According to hybrid DFT (HSE06), RbAgCl$_2$ in P4/nmm has a cell volume per atom of 31.0 Å³ per atom.

According to vdW-DF-cx, ScRhNiZn in F-43m has a cell volume per atom of 14.0 Å³ per atom.

According to hybrid DFT (HSE06), CoAuCu in P3m1 has a density of states N(E) averaged over approximately E$_F$ ± 0.2 eV of 0.274 states/eV per atom, a spin polarization ratio near the Fermi energy of -17.35 % and a largest local spin magnetic moment μ$_{spin}$ of 1.993 Bohr magnetons.

At the CHGNet 0.3.0 (machine-learned potential) level, FeSi-type RuSi in P213 (-3% uniaxial strain along [001]) shows a lowest zone-center optical phonon frequency (negative if imaginary) of 66.46 1/cm.

According to SG4, TaTiSi$_2$C$_4$ in P3m1 has a ΔE$_f$ of -0.04 eV atom⁻¹.

At the MACE-MPA-0 (machine-learned potential) level, anti-ReO3 Cu$_3$N (under uniaxial strain of +3% in the [111] direction, other dimensions fixed) shows a strain energy E$_s$ of 5.128 meV/atom and a uniaxial tensile stress (negative in compression) of 3.969 GPa.

At the hybrid DFT (HSE06) level, TaW$_6$ in R-3m shows a cell volume per atom of 16.1 Å³ per atom.

According to DFT (r2SCAN), HfCoGa5 in P4/mmm has a calculated density of 8.871 g/cm3, a mean NN distance of 2.541 Å, a cell length a of 4.098 Å, a c of 6.531 Å and a ⟨d$_{NN}$⟩ (Co site, 8-fold coordination) of 2.416 Å.

According to hybrid DFT (HSE06), LaHfCu$_2$ in P4/mmm has a density of states N(E) averaged over approximately E$_F$ ± 0.2 eV of 0.814 states/eV per atom and a ⟨v$_F$⟩ of 4.376 10⁵ m/s.

At the DFT (r2SCAN) level, Ca4SeTe3 in Cmmm shows a B$_0$ of 42 GPa.

According to mBEEF, K2YBiSe4 in P2/m has a cell volume per atom of 30.2 Å³ per atom.

At the WC level, TaAu$_4$ in C2/m shows a density of states N(E) averaged over approximately E$_F$ ± 0.4 eV of 0.650 states/eV per atom.

At the r2SCAN+rVV10 level, Sc2HfN3 in I4/mmm shows a density of states N(E) averaged over approximately E$_F$ ± 0.2 eV of 0.171 states/eV per atom.

At the DFT (LDA) level, alpha-RbN3 in I4/mcm shows a cell volume per atom of 16.8 Å³ per atom.

At the DFT (LDA) level, BiAlPAs in P-4m2 (lattice fixed to that of TlAlPAs) shows a lowest zone-center optical phonon frequency (negative if imaginary) of -86.26 1/cm.

According to DFT (PBEsol), Zr$_2$S in P6$_3$/mmc has a cell volume per atom of 19.7 Å³ per atom.

At the HSE06+D3(BJ) level, BiSbAs$_2$ in R3m (+1% strain applied along the [1-100] axis) shows a density of states N(E) averaged over approximately E$_F$ ± 0.2 eV of 0.126 states/eV per atom, a strain energy E$_s$ of 0.654 meV/atom and a uniaxial tensile stress (negative in compression) of 0.794 GPa.

According to DFT (r2SCAN), Rb$_2$ZrCl$_2$Br$_4$ in C2/m (-1% strain applied along the [010] axis) has an ε(0) of 9.1.

At the hybrid DFT (HSE06) level, MgCd$_2$Zn$_4$O$_7$ in Cm (-0.5% (001) biaxial strain) shows a cell volume per atom of 10.6 Å³ per atom.

According to DFT (r2SCAN), TiNbAu in P4/nmm has a cell length a of 3.339 Å, a c of 9.275 Å, a calculated density of 10.85 g/cm3, a mean NN distance of 2.762 Å, a min. Nb–1NN distance of 2.798 Å and a longest center-to-vertex distance in the Nb coordination polyhedron of 3.339 Å.

Experimentally, Fe2B (I4/mcm) has an ordered moment of 1.9 μB (tetragonal CuAl2-type, for Fe). According to DFT (PBEsol), tetragonal Fe$_2$B in I4/mcm has a density of states N(E) averaged over approximately E$_F$ ± 0.2 eV of 0.834 states/eV per atom, a spin polarization ratio near the Fermi energy of -9.79 % and a largest local spin magnetic moment μ$_{spin}$ of 1.697 Bohr magnetons.

At the hybrid DFT (HSE06) level, ordered Mg$_{0.5}$Cd$_{0.5}$GeAs$_2$ in I-4 (P = 2 GPa) shows a cell volume per atom of 24.2 Å³ per atom.

As measured, InSb0.5As0.5 (alloy, zinc blende, F-43m) has a band gap of 0.11 eV (film, 5 K, magneto-infrared transmission). At the r2SCAN+rVV10 level, CuPt-ordered InSb$_{0.5}$As$_{0.5}$ in R3m shows a calculated bandgap of 0.00 eV.

At the DFT (r2SCAN) level, HfZrCSb in P-6m2 shows a resistivity ρ at 300 K of 26.6 μΩ-cm.